First-principles data

tetragonal Mn2Fe5Pd (P4mm) by MACE-MPA-0 (machine-learned potential) → bulk modulus 121 GPa
orthorhombic Ti3VSiC2 (Cmcm) by PET-MAD-S 1.6 (machine-learned potential) (remark: without LO-TO splitting) → top optical phonon 642 cm-1
hexagonal YC (P-6m2) by r2SCAN+SOC → volume 17 Å³/atom
Mn2FePtPd2 (P4mm), +3% uniaxial strain along [110], other dimensions held by r2SCAN meta-GGA (remark: not the ground state) → mean distance to the nearest neighbour 2.673 Å, shortest distance from Fe to its first shell of neighbours 2.633 Å, longest distance from Fe to its first shell of neighbours 2.911 Å
Ir3InB (R-3m) by MACE-MPA-0 (machine-learned potential) → volume 15 Å³/atom
brownmillerite-type Sr2In2O5, -1.6% (100) biaxial strain by HSE06 hybrid DFT → computed band gap 2.2 eV
monoclinic ordered Sc0.75Al0.25N (P2/m) by r2SCAN meta-GGA → volume 11 Å³/atom
triclinic C14H4Cl6N4 (P-1) by PET-MAD-S 1.6+D3(BJ) (machine-learned potential) (remark: without LO-TO splitting) → top optical phonon 3200 cm-1
trigonal Pb4Zn2Se5Te (P-3m1) by DFT (PBEsol) → elastic constant C33 91.33 GPa, elastic constant C44 32.50 GPa, Poisson's ratio (Hill average) 0.331, longitudinal speed of sound in a polycrystal 3.315 km/s, transverse speed of sound in a polycrystal 1.667 km/s, elastic Debye temperature 189.0 K
Zr2Rh2GaAl (P-6m2) by DFT (PBEsol) → bulk modulus 161 GPa
Bi2TeSe2 (C2/m) by HSE06+D3(BJ) → computed band gap 0.8 eV; vs measured: Bi2TeSe2 (alloy, R-3m): band gap = 0.25 eV (ARPES at 10-80 K)
tetragonal Zn2SeO (P-4m2) by HISS → computed smallest direct gap 2.082 eV, shear modulus (Hill average) 37.69 GPa, Young's modulus (Hill average) 100.5 GPa, elastic constant C11 172.4 GPa, elastic constant C12 70.45 GPa, elastic constant C13 82.72 GPa
monoclinic In2Al6AsPSb6 (Cm), -4.5% (001) biaxial strain, out-of-plane dimension fixed by DFT (PBEsol) → mean in-plane stress, positive in tension -7.110 GPa
YHf4Co5 (P4/mmm) by r2SCAN+rVV10 → computed band gap 0.0 eV
Sc2NiAl3 (R-3m) by DFT-LDA (remark: doubtful: it includes the strain energy of another functional's geometry) → energy of formation -0.6 eV/atom
rhombohedral Sc3S2 (R-3m), -4.5% (10-10) biaxial strain, out-of-plane dimension fixed by DFT-LDA → density of states within about 0.2 eV of the Fermi level 0.927 states/eV per atom
Na2HfCl4Br2 (C2/m) by r2SCAN meta-GGA → energy of formation -2.0 eV/atom
CaCe2O4 (Fd-3m) by WC → net moment 0.3 μB/atom
trigonal MgCd3STe3 (P3m1) by PET-OMat-S (machine-learned potential) (remark: without LO-TO splitting) → top optical phonon 266 cm-1
tetragonal GeV2C2Sn (I-4m2) by HSE06 hybrid DFT → energy of formation 0.5 eV/atom
monoclinic In2Sc3GaN6 (Pm) by HSE12s → computed smallest direct gap 2.811 eV
cubic PdSi (Pm-3m) by HISS → bulk modulus 172 GPa
monoclinic PtGe3SSe3 (Cm) by DFT (PBEsol) (remark: without LO-TO splitting) → top optical phonon 247 cm-1
tetragonal NiAg6 (I4/mmm) by PET-OMat-S (machine-learned potential) → energy of formation 0.1 eV/atom